ordered Mg0.5Zn0.5Se [P3m1, trigonal], -3% uniaxial strain along [0001]; HSE06; calculated VBM–CBM gap 2.66 eV
MgZn4SeTe4 [R3m, rhombohedral], at 4 GPa; DD-RSH-CAM; calculated VBM–CBM gap 2.23 eV
La6As2SbP3 [C2/m]; HSE06; calculated VBM–CBM gap 0.00 eV
In3N2P [P3m1, trigonal], +3% uniaxial strain along [11-20]; HSE06; calculated VBM–CBM gap 0.00 eV
V3MoSe2Te6 [P3m1, trigonal]; SCAN+rVV10; calculated VBM–CBM gap 0.00 eV
NaCd2GaSe4 [I-42m]; PBEsol; calculated VBM–CBM gap 1.01 eV
SrO [P63/mmc], on the lattice of BaO; r2SCAN; calculated VBM–CBM gap 2.64 eV; vs observed: unstrained SrO (Fm-3m): band gap = 5.7 eV
BaAu2Sb2 [P21/m, monoclinic]; TM; calculated VBM–CBM gap 0.00 eV
θ-Al2O3; DD-RSH-CAM+SOC; calculated VBM–CBM gap 8.85 eV; vs observed: band gap = 7.4 eV (θ)
LuIrCoIn [Imm2, orthorhombic]; PBEsol; calculated VBM–CBM gap 0.00 eV
BeHgGe2As4 [I-42m, tetragonal]; HSEsol (remark: doubtful); calculated VBM–CBM gap 0.24 eV
ScLa2Y [I-4m2, tetragonal]; HISS; calculated VBM–CBM gap 0.00 eV
vacancy-ordered double perovskite Cs2TeCl6 [Fm-3m, cubic]; DD-r²SCANH; calculated VBM–CBM gap 4.52 eV; vs observed: optical gap = 3.15 eV (powder, 300 K, UV-vis absorption)
CaZrN2 [R-3m, rhombohedral], at 4 GPa; PBEsol; calculated VBM–CBM gap 0.33 eV
Ba2Ca2SiGeTe8 [Pm, monoclinic]; HSE06; calculated VBM–CBM gap 1.16 eV
NbMo3Ru4 [P-6m2]; HSE06; calculated VBM–CBM gap 0.00 eV
La2Al3Ge [P-6m2, hexagonal]; HSE06; calculated VBM–CBM gap 0.00 eV
FrKF2 [R-3m, rhombohedral], -3.6% biaxial strain in the (0001) plane, other dimensions held; r2SCAN; calculated VBM–CBM gap 6.07 eV
Sr2GaSbO6 [I4/m]; PBEsol; calculated VBM–CBM gap 1.63 eV; vs observed: band gap = 3.52 eV (powder, 295 K, diffuse reflectance)
Ge3S2Se3Te [P3m1, trigonal], on the lattice of Hf3S2Se3Te; rVV10; calculated VBM–CBM gap 0.00 eV
K2CuAuO4 [Amm2, orthorhombic], on the lattice of Rb2CuAuO4; PBEsol+U; calculated VBM–CBM gap 0.57 eV
Mg2SiTe4 [I-42m, tetragonal]; HSE06; calculated VBM–CBM gap 2.36 eV
HfSe3 [P21/m, monoclinic], +2.25% shear strain between [100] and [010]; v2-sregTM; calculated VBM–CBM gap 0.41 eV; vs observed: unstrained HfSe3 (P21/m): band gap = 1.02 eV
Ga3B2As5 [R3m]; HSE06; calculated VBM–CBM gap 0.83 eV
HfZrV2Ge2 [P4mm, tetragonal]; HSE12; calculated VBM–CBM gap 0.00 eV
Li2TlPBr6 [R-3]; PBEsol; calculated VBM–CBM gap 1.95 eV
SrCaSi [P42/mmc, tetragonal]; Hartree-Fock; calculated VBM–CBM gap 5.12 eV
Rb2HfBr4I2 [C2/m, monoclinic]; HSE06; calculated VBM–CBM gap 3.84 eV
Ba4AsI5 [C2/m, monoclinic]; HSE06; calculated VBM–CBM gap 2.36 eV
Li2CuAsS4 [I-42m, tetragonal]; HSE06; calculated VBM–CBM gap 2.22 eV
Hg2Zn [P-3m1, trigonal]; WC; calculated VBM–CBM gap 0.00 eV
BaAlCu2 [R3m, rhombohedral], on the lattice of BaMgCu2; WC; calculated VBM–CBM gap 0.00 eV